Simulation summary

## W4Nb3 [#139]
hybrid DFT (HSE06) results
volume: 16.5 Å³ per atom

## Fr2CuAgS4 [#38]
AM05+U results
volume: 37.9 Å³ per atom

## MoTiSiGe3 [#5]
PET-OMAD-S (machine-learned potential) results
volume: 14.7 Å³ per atom

## NaAuH2 [#166]
hybrid DFT (HSE06) results
volume: 15.2 Å³ per atom

## SiS2-type BeCl2
r²SCAN+D3(BJ) results
volume: 21.6 Å³ per atom
measured: volume = 22.58 Å³/atom (diffraction)

## ZrRuIrAl [F-43m]
PET-OMat-S (machine-learned potential) results
volume: 15.7 Å³ per atom

## ZrTi2CuIn2 [I4/mmm]
PET-OMat-S (machine-learned potential) results
volume: 18.6 Å³ per atom

## Al8P3As4Sb [#6]
DFT (r2SCAN) results
volume: 22.7 Å³ per atom

## InAl3N4 [Pmm2]
DFT (r2SCAN) results
volume: 11.5 Å³ per atom

## ordered In0.5Ga0.5Ni [#123]
r²SCAN+rVV10 results
volume: 13.4 Å³ per atom

## KRh2P2 [#139]
hybrid DFT (HSE06) results
volume: 20.0 Å³ per atom
measured: volume = 19.59 Å³/atom (diffraction)

## Cs2CoS2F [#164], uniaxially strained by +1.5% along [0001]
PET-OMAD-S (machine-learned potential) results
volume: 21.2 Å³ per atom